PBE predicts that AlScYN<sub>3</sub> (P3m1) has a lattice parameter along the a axis of 3.209 Å and a c-axis length of 7.774 Å.
PBE predicts that half-Heusler yttrium platinum antimonide has a lattice parameter along the a axis of 6.618 Å. Measurements on YPtSb (F-43m) find a = 6.516 Å (diffraction).
PBE predicts that HZO (HfZrO<sub>4</sub>) (Pc) has a lattice parameter along the a axis of 5.166 Å, a lattice parameter b of 5.217 Å and a c-axis length of 5.351 Å.
r²SCAN predicts that the N<sub>C</sub> defect (site 2 of 4) in NbSi<sub>3</sub>C<sub>4</sub> (P3m1) (1 in 16) has a lattice parameter along the a axis of 3.140 Å, a c-axis length of 10.56 Å, an average bond length at the dopant site (4 nearest neighbors) of 1.954 Å and a volume change per atom of -0.663 %.
PBEsol gives the O<sub>N</sub> defect in Zr<sub>2</sub>N (P4<sub>2</sub>/mnm) (1 in 8) a lattice parameter along the a axis of 5.368 Å, a c-axis length of 3.272 Å, an average bond length at the dopant site (6 nearest neighbors) of 2.266 Å and a volume change per atom of -0.169 %.
rev-vdW-DF2 gives graphite (C) (P63/mmc) a lattice parameter along the a axis of 2.466 Å and a c-axis length of 6.639 Å. In the lab, it shows a = 2.461, c = 6.708 Å (graphite, 288 K, X-ray diffraction).
PBE gives zinc silicon arsenide (ZnSiAs<sub>2</sub>) (R3m) a lattice parameter along the a axis of 4.005 Å and a c-axis length of 19.48 Å.
r²SCAN gives the C<sub>N</sub> defect in zirconium nitride (ZrN) (P6<sub>3</sub>/mmc) (25% C) a lattice parameter along the a axis of 3.211 Å, a c-axis length of 5.523 Å, an average bond length at the dopant site (6 nearest neighbors) of 2.298 Å and a volume change per atom of 2.179 %.
PBE predicts that the Al<sub>Si</sub> defect (site 2 of 4) in silica (SiO<sub>2</sub>) (C2) (25% Al) has a lattice parameter along the a axis of 7.951 Å, a lattice parameter b of 12.62 Å, a c-axis length of 5.013 Å, an average bond length at the dopant site (4 nearest neighbors) of 1.753 Å and a volume change per atom of 9.833 %.
LDA gives Sc2VN3 (P-3m1) a lattice parameter along the a axis of 3.024 Å, a c-axis length of 7.421 Å, a ρ of 5.165 g/cm³, an avg. NN distance r<sub>NN</sub> of 2.123 Å and a shortest interatomic distance of 2.072 Å.
PBE+D3(BJ) predicts that HfCl4 (P2/c) has a lattice parameter along the a axis of 6.312 Å, a lattice parameter b of 7.385 Å, a c-axis length of 6.176 Å, a ρ of 3.900 g/cm³, an avg. NN distance r<sub>NN</sub> of 2.376 Å and a conventional-cell β of 108.7 degrees. In the lab, HfCl4 (P2/c) shows a = 6.327, b = 7.377, c = 6.2 Å (diffraction, on the paper's own axes) and a density of 3.9 g/cm³.
PBE gives the Sc<sub>Ta</sub> defect in WTaHf<sub>2</sub>C<sub>3</sub> (R3m) (1 in 4) a lattice parameter along the a axis of 3.200 Å, a c-axis length of 30.76 Å, an average bond length at the dopant site (6 nearest neighbors) of 2.284 Å and a volume change per atom of 0.812 %.
r²SCAN predicts that the Se<sub>P</sub> defect (site 2 of 6) in GaInP<sub>2</sub> (Cm) (1 in 18) has a lattice parameter along the a axis of 13.63 Å, a lattice parameter b of 3.993 Å, a c-axis length of 11.47 Å, an average bond length at the dopant site (4 nearest neighbors) of 2.574 Å and a volume change per atom of 1.234 %.
PBE predicts that WTi (P2<sub>1</sub>/m) has a lattice parameter along the a axis of 2.774 Å, a lattice parameter b of 4.507 Å, a c-axis length of 5.295 Å, a ρ of 11.83 g/cm³, an avg. NN distance r<sub>NN</sub> of 2.725 Å and a conventional-cell β of 100.7 degrees.
PBEsol gives O substituting for N (site 1 of 2) in beta-Ge3N4 (P63/m) (3.12% O) a lattice parameter along the a axis of 8.075 Å, a c-axis length of 3.098 Å, an average bond length at the dopant site (3 nearest neighbors) of 1.921 Å and a volume change per atom of 0.943 %.
PBEsol predicts that GaAl2P2Sb (P3m1) has a lattice parameter along the a axis of 4.016 Å and a c-axis length of 9.919 Å.
r²SCAN predicts that the Mo<sub>Nb</sub> defect (site 1 of 3) in Nb<sub>2</sub>TaP<sub>3</sub> (C2) (12.5% Mo) has a lattice parameter along the a axis of 4.702 Å, a lattice parameter b of 11.38 Å, a c-axis length of 7.431 Å, an average bond length at the dopant site (6 nearest neighbors) of 2.506 Å and a volume change per atom of -0.907 %.
PBE gives Sc substituting for Y (site 2 of 2) in cubic Y2O3 (Ia-3) (1 in 16) a lattice parameter along the a axis of 10.59 Å, an average bond length at the dopant site (6 nearest neighbors) of 2.179 Å and a volume change per atom of -1.276 %.
r²SCAN gives the P<sub>N</sub> defect in MoTaN (P4/nmm) (1 in 8) a lattice parameter along the a axis of 3.130 Å, a c-axis length of 7.894 Å, an average bond length at the dopant site (6 nearest neighbors) of 2.380 Å and a volume change per atom of 4.019 %.
PBEsol predicts that GaAlN2 (C222) (under -1.5% of biaxial strain in the (110) plane ({100} on the underlying cubic axes)) has a lattice parameter along the a axis of 4.377 Å, a lattice parameter b of 4.513 Å and a c-axis length of 4.356 Å.
PBEsol predicts that the N<sub>O</sub> defect (4-fold site) in Cu<sub>7</sub>InO<sub>4</sub> (P2/m) (1 in 8) has a lattice parameter along the a axis of 4.338 Å, a lattice parameter b of 5.727 Å, a c-axis length of 6.667 Å, an average bond length at the dopant site (4 nearest neighbors) of 1.808 Å and a volume change per atom of -1.314 %.
PBEsol gives clinopyroxene magnesium metagermanate a lattice parameter along the a axis of 9.615 Å, a lattice parameter b of 8.944 Å, a c-axis length of 5.177 Å, a ρ of 4.402 g/cm³, an avg. NN distance r<sub>NN</sub> of 1.806 Å and a conventional-cell β of 100.8 degrees. Measurements on it find a = 9.604, b = 8.937, c = 5.16 Å (298 K, X-ray powder diffraction, on the paper's own axes). Measurements on MgGeO3 (ilmenite, R-3) find a density of 4.97 g/cm³.
LDA predicts that the Pt<sub>Li</sub> defect (site 2 of 3) in layered MnLi<sub>2</sub>O<sub>3</sub> (1 in 12) has a lattice parameter along the a axis of 4.885 Å, a lattice parameter b of 8.498 Å, a c-axis length of 4.978 Å, an average bond length at the dopant site (6 nearest neighbors) of 2.094 Å and a volume change per atom of 4.492 %.
PBE gives a sheet of TiSSe a lattice parameter along the a axis of 3.472 Å and a vertical height h between the lowest and highest atoms of 2.967 Å.
PBE gives the Bi<sub>Se</sub> defect (6-fold site) in TiBaSe<sub>2</sub>H<sub>2</sub> (Pmm2) (1 in 8) a lattice parameter along the a axis of 3.655 Å, a lattice parameter b of 3.986 Å, a c-axis length of 7.332 Å, an average bond length at the dopant site (6 nearest neighbors) of 2.879 Å and a volume change per atom of 3.031 %.
PBEsol predicts that the Ru<sub>Fe</sub> defect in CsCl-type FeTi (1 in 16) has a lattice parameter along the a axis of 2.922 Å, an average bond length at the dopant site (8 nearest neighbors) of 2.564 Å and a volume change per atom of 1.013 %.
PBE+D3(BJ) predicts that H<sub>4</sub>MgZnO<sub>4</sub> (C2/m) has a lattice parameter along the a axis of 10.69 Å, a lattice parameter b of 3.185 Å and a c-axis length of 5.520 Å.
PBEsol gives the Zn<sub>Pt</sub> defect in L10 MnPt (1 in 16) (remark: not the ground state) a lattice parameter along the a axis of 2.859 Å, a c-axis length of 3.505 Å, an average bond length at the dopant site (12 nearest neighbors) of 2.724 Å and a volume change per atom of -0.503 %.
PBE+D3(BJ) gives As substituting for Te (site 1 of 4) in Ga3Te2Se (Cm) (8.33% As) a lattice parameter along the a axis of 16.57 Å, a lattice parameter b of 4.012 Å, a c-axis length of 10.24 Å, an average bond length at the dopant site (3 nearest neighbors) of 2.463 Å and a volume change per atom of -1.617 %.
PBEsol predicts that a (0001)-oriented film of tantalum digermanide (TaGe<sub>2</sub>) (about 9 Å thick) has a lattice parameter along the a axis of 4.942 Å, a lattice parameter b of 8.559 Å, an avg. NN distance r<sub>NN</sub> of 2.614 Å and a vertical height h between the lowest and highest atoms of 7.093 Å.
PBEsol predicts that PdPtSe<sub>4</sub> (P2<sub>1</sub>/c) has a lattice parameter along the a axis of 5.737 Å, a lattice parameter b of 5.866 Å, a c-axis length of 7.758 Å, a ρ of 7.854 g/cm³, an avg. NN distance r<sub>NN</sub> of 2.421 Å and a conventional-cell β of 90.67 degrees.
PBEsol gives InAl5N6 (P3m1) a lattice parameter along the a axis of 3.160 Å and a c-axis length of 15.63 Å.